Calculated properties

Q: What does Stillinger-Weber (force field) give for a nanosheet of ordered W0.5Mo0.5SSe (-0.8% biaxial strain in its plane)?
A: The energy relative to the unstrained structure is 1.705 meV per atom and the mean normal membrane stress (tension positive) is -1.170 N/m.

Task: estimate the HSE06@PBE result for willemite-II Si3N4.
Answer: calculated bandgap 5.54 eV
As measured, Si3N4 (amorphous) has a band gap of 5.0 eV (stoichiometric).

Task: estimate the PET-OMat-S (machine-learned potential) result for SrNa4Se2I2 (P4/mmm).
Answer: V/N 36.4 Å³/atom

Task: estimate the MACE-MPA-0 (machine-learned potential) result for PtIrW2 (Pmm2) (+2% uniaxial strain along [010]).
Answer: energy relative to the unstrained structure 8.638 meV per atom and applied uniaxial stress (σ > 0 for tension) 8.937 GPa

Task: estimate the PBE result for TaInPb2O6 (P4/mmm).
Answer: calculated bandgap 1.50 eV

Task: estimate the HSE06 result for a nanosheet of GaSBr.
Answer: CBM depth below vacuum 4.43 eV

Q: What does r2SCAN give for LiV2O5 (Pnma)?
A: The V/N is 11.7 Å³/atom.
In the lab, it shows a volume of 11.66 Å³/atom (diffraction).

Q: What does optB88-vdW give for Cd2Zn2O3S (P4/mmm)?
A: The calculated bandgap is 0.00 eV.